DFT results

TiAgZnAl in F-43m
functional: hybrid DFT (HSE06)
volume: 16 Å³/atom

ZnBeS$_{2}$ in P$\bar{4}$m2, tetragonal
functional: DFT (PBEsol)
volume: 17 Å³/atom

RhVGe in F$\bar{4}$3m, cubic
functional: CAM-B3LYP
volume: 16 Å³/atom

B1 sodium fluoride, biaxial ε$_{∥}$ = +3%, (111) plane
functional: DFT (PBEsol)
volume: 13 Å³/atom
observed: unstrained NaF (Fm-3m): volume = 12.44 Å³/atom (303 K, diffraction)